Compound, Symmetry, Case, experimental value, Theory, Remark, Result
MgZn3Te4, #121, [110] axis strained uniaxially by +0.8%, -, PET-MAD-S 1.6 (machine-learned potential), -, atomic volume 29.8 Å³/atom
titanium orthosilicate, #65, -, -, GW (G0W0 from PBE), -, calculated energy gap 2.87 eV
IrWO5, Amm2, +2% uniaxial strain along [010], -, r²SCAN, -, maximum distance from O to its first-shell neighbors 2.072 angstrom; average Poisson strain -0.305 %
silica, #141, "biaxially strained by +4.5% in the (100) plane, cell otherwise fixed", unstrained SiO2 (phase not stated): band gap 9.0 eV (300 K), TPSS, -, calculated energy gap 5.35 eV
ScAlN2, #156, -, -, GGA-PBE, without LO-TO splitting, highest Γ-point phonon frequency 735 cm^-1
CoNbO4, Cmmm, -, -, GGA-PBEsol, -, maximum distance from Co to its first-shell neighbors 1.900 angstrom
SnReSSe3, #156, -, -, LDA (VWN), -, calculated energy gap 0.00 eV
Pd5In3, #55, -, -, PW91, -, N(E) within ~0.4 eV of E_F 0.343 states/eV per atom
SnGeAs4Se8, -, 2D form, -, r2SCAN+rVV10, doubtful, valence band maximum below the vacuum level 5.42 eV
CdZn4Se5, I-4m2, -3% biaxial strain in the (100) plane, "Cd0.2Zn0.8Se (alloy, zincblende, F-43m): band gap 2.37 eV (film, 300 K, spectroscopic ellipsometry)", GGA-PBEsol, -, calculated energy gap 0.93 eV
SiSn, #156, -, -, r²SCAN, -, N(E) within ~0.2 eV of E_F 0.151 states/eV per atom
B11 ZrAg, P4/nmm, -, -, GGA-PBEsol, -, formation energy -0.16 eV per atom
In3Ga2AlN6, #8, -, -, GFN1-xTB (tight binding), -, atomic volume 14.8 Å³/atom
nickel monosilicide, #198, lattice parameters set to RuSi values, -, DFT-LDA, -, N(E) within ~0.2 eV of E_F 0.379 states/eV per atom
HfTaC2, #166, -, -, GGA-PBE, -, atomic volume 11.8 Å³/atom
MgCdTe2, #160, -, -, optB88-vdW, -, orientationally averaged effective hole mass (harmonic average) 0.365 m_e
CuH4CoO4, P-1, -0.8% uniaxial strain along [100], -, rVV10, -, total magnetic moment per atom 0.40 μB per atom
Nb2O3Se, #156, -, -, PBE+D3(BJ), -, N(E) within ~0.2 eV of E_F 1.013 states/eV per atom
CsLuSn2O6, #38, at a pressure of 1.5 GPa, -, MACE-MPA-0+D3(BJ) (machine-learned potential), -, atomic volume 13.8 Å³/atom
WRu, #166, -, -, GGA-PBEsol, -, atomic volume 14.6 Å³/atom
LiLaHfZrO6, #82, -, -, DFT-LDA, doubtful: it includes the strain energy of another functional's geometry, formation energy -3.52 eV per atom
La2ScFeO6, P4/mmm, at 5 GPa, -, GGA-PBEsol, doubtful, largest atomic spin magnetic moment 1.774 Bohr magnetons
K4HBr3, #123, -, -, SevenNet-0 (machine-learned potential), -, formation energy -1.41 eV per atom
Sc3Al2N5, #71, -, -, GGA-PBE, doubtful: it includes the strain energy of another functional's geometry, formation energy -1.55 eV per atom